Computed values

* tetragonal SnLa2BaO6 (P4/mmm, No. 123): r2SCAN meta-GGA volume 19 Å³/atom
* monoclinic CuAg2PS4 (C2, No. 5): r2SCAN meta-GGA theoretical band gap 1.5 eV
* cubic InNb15 (Pm-3m, No. 221): OFR2 density of states within about 0.4 eV of the Fermi level 1.127 states/eV per atom
* rhombohedral Al3In4NAs6 (R3m, No. 160): r2SCAN meta-GGA lattice constant a 4.076 Å, lattice constant c 70.22 Å, density 4.948 g/cm³, mean distance to the nearest neighbour 2.436 Å, shortest distance from As to its first shell of neighbours 2.434 Å, longest distance from As to its first shell of neighbours 2.657 Å
* orthorhombic barium platinate (Cmcm, No. 63): r2SCAN meta-GGA hole mass (harmonic mean over directions) 1.718 m_e, shear modulus (Hill average) 65.25 GPa, Young's modulus (Hill average) 171.5 GPa, Poisson's ratio (Hill average) 0.314, longitudinal speed of sound in a polycrystal 5.124 km/s
* ZrCo2Al (Pm-3m): MACE-MPA-0 (machine-learned potential) shear modulus (Hill average) 51.72 GPa, Young's modulus (Hill average) 139.8 GPa, highest zone-centre vibration of the computed cell 301.3 cm⁻¹, energy relative to the Fm-3m order 99.23 meV/atom, Poisson's ratio (Hill average) 0.351, longitudinal speed of sound in a polycrystal 5.665 km/s
* tetragonal SiGe3 (I-42d, No. 122): TM theoretical smallest direct gap 0.651 eV
* rhombohedral zirconium germanate (R-3m, No. 166): DFT (PBEsol) (remark: without LO-TO splitting) top optical phonon 565 cm-1; vs measured: ZrGeO4 (I41/a): highest zone-centre phonon = 802 cm⁻¹ (powder, Raman spectroscopy)
* tetragonal Cd3Pb3S2Te4 (P4mm, No. 99): HSE06 hybrid DFT theoretical band gap 0.0 eV
* cubic GaPtZrLi (F-43m, No. 216): MACE-MPA-0 (machine-learned potential) volume 16 Å³/atom
* trigonal Ga2Ag7 (P-3m1, No. 164), +2% axial strain in the [0001] direction: PBEsol+D3(BJ) density of states within about 0.2 eV of the Fermi level 0.257 states/eV per atom, uniaxial stress, positive in tension 2.025 GPa
* Ti2NbCoSi4 (Pmmm): vdW-DF2 (remark: doubtful: it relaxed to a cell whose proportions differ from the given one's by over 8%) energy of formation -0.1 eV/atom
* orthorhombic MnRb2Br4 (Fmmm, No. 69), -2% axial strain in the [001] direction: r2SCAN meta-GGA volume 34 Å³/atom
* zinc-blende beryllium telluride, -1.2% axial strain in the [110] direction: GAM hole mass (harmonic mean over directions) 0.293 m_e, energy relative to the unstrained cell 1.108 meV/atom, uniaxial stress, positive in tension -1.199 GPa
* hexagonal Al4MgSr (P6/mmm, No. 191), same cell size and shape as SrMgGa4: DFT (PBEsol) bulk modulus 64 GPa
* TaTiW2 (P42/mmc): TPSS density of states within about 0.4 eV of the Fermi level 1.175 states/eV per atom